Computed values

PET-OMAD-S (machine-learned potential) run on Co2Al5 in P6_3/mmc, -1.5% biaxial strain in the (0001) plane finished: atomic volume = 13.2 Å³/atom; vs observed: unstrained Co2Al5 (P63/mmc): volume 13.67 Å³/atom (diffraction)
PET-OMAD-S (machine-learned potential) run on Li3PS2Se2 in P2_1 finished: atomic volume = 20.7 Å³/atom